First-principles data

formula	space group	case	theory	remark	result	experiment
trigonal ordered Mg<sub>0.125</sub>Cd<sub>0.875</sub>S	No. 156	-	DFT (LDA)	-	mean electron mass 0.13 electron masses	-
cubic GaCuCa<sub>2</sub>	No. 225	-	WC	-	energy of formation -0.23 eV per atom	-
cubic zirconium disulfide	No. 227	-	DFT (PBEsol)	-	Poisson's ratio (Hill average) 0.224; longitudinal speed of sound in a polycrystal 4.577 km/s; transverse speed of sound in a polycrystal 2.730 km/s; elastic Debye temperature 317.6 K	-
cubic SnSr<sub>6</sub>S<sub>8</sub>	No. 225	-	PET-MAD-S 1.6 (machine-learned potential)	-	longitudinal speed of sound in a polycrystal 5.056 km/s; transverse speed of sound in a polycrystal 2.971 km/s; elastic Debye temperature 321.0 K	-
Sr2GeN2F2	P-3m1	-	hybrid DFT (HSE06)	-	calculated smallest direct gap 2.935 eV	-
trigonal Bi<sub>4</sub>S<sub>3</sub>OCl<sub>4</sub>	No. 156	-	r²SCAN+rVV10	without LO-TO splitting	top optical phonon 347 cm⁻¹	-
tetragonal Ge<sub>2</sub>N<sub>2</sub>S	No. 139	-	hybrid DFT (HSE06)	-	energy of formation 0.33 eV per atom	-
tetragonal InV<sub>2</sub>	No. 139	uniaxial [001] strain of -1.5%	vdW-DF-cx	-	volume 15.7 Å³ per atom	-
chalcopyrite zinc tin arsenide	-	uniaxial [001] strain of -0.8%	GW (G0W0@HSE06)	-	calculated smallest direct gap 0.757 eV	unstrained ZnSnAs2 (I-42d): band gap = 0.7 eV (polycrystal, thermal gap from Arrhenius slope of high-temperature conductivity)
tetragonal Ag<sub>3</sub>ScMgCa	No. 139	-	DFT (PBEsol)	-	density of states within about 0.4 eV of the Fermi level 0.589 states/eV per atom; shear modulus (Hill average) 12.52 GPa; Young's modulus (Hill average) 35.20 GPa; highest zone-centre vibration of the computed cell 223.8 cm⁻¹; energy of mixing from Ca2ScAg3 and Mg2ScAg3 in the P4/mmm structure 13.70 meV/atom; Poisson's ratio (Hill average) 0.405	-
CaZn3Te4	Pm	-	DFT (PBEsol)	doubtful	mean electronic relative permittivity 7.861; long-wavelength refractive index (mean over directions) 2.804	-
rhombohedral ordered Sn<sub>0.5</sub>Si<sub>0.125</sub>Ge<sub>0.375</sub>	No. 160	-	DFT (LDA)	-	energy of formation 0.11 eV per atom	-